Computed values

r2SCAN meta-GGA run on Al2SnSe [I-42d] finished: enthalpy of formation = -0.3 eV per atom
r2SCAN meta-GGA run on L12 Pt3Mn [Pm-3m, No. 221] finished: net magnetization = 1.1 μB/atom; vs experimental value: saturation moment per atom = 1.01 μB (Cu3Au type, 0 K, ordered state)
r2SCAN+rVV10 run on Y2C electride, (10-14) surface plane finished: WF = 2.8 eV; vs experimental value: Y2C (R-3m): work function = 2.9 eV (polycrystal, photoelectron spectroscopy)
B3LYP run on tetragonal ordered CuZn2Ga0.125Al0.875S4 [I-42m, No. 121] finished: computed energy gap = 3.0 eV
r2SCAN meta-GGA run on SrIr2 [Fd-3m], (100) surface finished: E_surf = 1.4 J/m^2
r2SCAN meta-GGA run on tetragonal CuRu2Ni2LiSi2 [P-4m2, No. 115] finished: incompressibility = 214 GPa
r2SCAN meta-GGA run on Ca2Ni12Si7 [P-6] finished: ρ = 6.16 g/cm³, E_compound − E_competing phases = 24 meV atom⁻¹, cohesion energy = 4.97 eV per atom, electronic DOS g(E_F) = 0.56 per eV per atom
r2SCAN+U run on Cu15Mg8NiO32 [C2/m] finished: volume per atom = 11 Å³/atom
r2SCAN+rVV10 run on monoclinic Sc4Te4Se [C2/m, No. 12], (101) surface plane finished: E_surf = 0.5 J/m^2
r2SCAN meta-GGA run on MoPt2-type Pt2V finished: maximum atomic magnetic moment μ_max = 1.10 μ_B, magnetisation μ_0M = 0.00 T, magnitude of the spin polarisation of the Fermi-level density of states = 0.00 %, energy change from FM to the most stable non-FM ordering = -49 meV per magnetic atom
r2SCAN meta-GGA run on Y2Fe3Al [R-3m], (11-23) surface finished: E_surf = 1.5 J/m^2
r2SCAN meta-GGA run on monoclinic ordered Ta2.5Nb0.5C2 [C2/m, No. 12], Cr as a dilute alloying solute finished: solution energy of Cr = 0.74 eV, heat of solution of chromium at its solubility limit = 0.74 eV, change in supercell volume due to one Cr atom = -3.1 Å^3